Q: What does DFT-r2SCAN give for rhombohedral chromium hafnium carbide Cr₂Hf₂C₃ (R3m) (remark: doubtful)?
A: The bulk modulus B0 is 187 GPa.

Task: estimate the DFT-PBEsol result for trigonal Mo₂Li₂RbCsO₈ (P3).
Answer: bulk modulus B0 24 GPa

Task: estimate the vdW-DF2 result for tetragonal H₈N₂IBr (P4mm).
Answer: bulk modulus B0 12 GPa

Task: estimate the DFT-r2SCAN result for hexagonal Co-Cu compound CoCu₃ (P-6m2).
Answer: bulk modulus B0 170 GPa

Q: What does BEEF-vdW give for orthorhombic ScPoBr (Pmmn)?
A: The bulk modulus B0 is 17 GPa.

Q: What does PET-OMat-S (machine-learned potential) give for tetragonal Ta-Ni-Ga compound TaNiGa (I4mm)?
A: The bulk modulus B0 is 177 GPa.

Q: What does DFT-HSE06 give for cubic Ta-Pt-Cu compound TaPtCu₄ (F-43m)?
A: The bulk modulus B0 is 202 GPa.

Q: What does PET-OMAD-S+D3(BJ) (machine-learned potential) give for Sb2ScBiSe3Te3 (Pm)?
A: The bulk modulus B0 is 46 GPa.

Task: estimate the DFT-PBEsol result for tetragonal Ag₂BeSiSe₄ (I-4).
Answer: bulk modulus B0 66 GPa

Q: What does PET-OMAD-S (machine-learned potential) give for tetragonal Hf-Zr-Pt-Pd compound HfZr₃Pt₄Pd₈ (I4/mmm)?
A: The bulk modulus B0 is 193 GPa.

Experiment gives Cu2V2O7 (C2/c) a bulk modulus of 53.9 GPa (single crystal, single-crystal X-ray diffraction in helium).
Task: estimate the DFT-r2SCAN result for beta-copper divanadate (remark: not the ground state).
Answer: bulk modulus B0 80 GPa

Task: estimate the DFT-r2SCAN result for trigonal thallium tantalum chloride Tl₂TaCl₆ (P-3m1).
Answer: bulk modulus B0 16 GPa